DFT results

rhodochrosite (MnCO3) (R-3c) / r²SCAN+U+rVV10 / atomic volume 10 Å³ per atom; vs observed: volume = 10.28 Å³/atom (diffraction)
Cu7Ag (Pmmm) / BEEF-vdW / atomic volume 13 Å³ per atom
CuSeO3 (P-1) / r2SCAN meta-GGA / atomic volume 14 Å³ per atom; vs observed: volume = 13.20 Å³/atom (diffraction)
ordered GeTe0.5Se0.5 (R-3m) / r²SCAN+rVV10 / atomic volume 24 Å³ per atom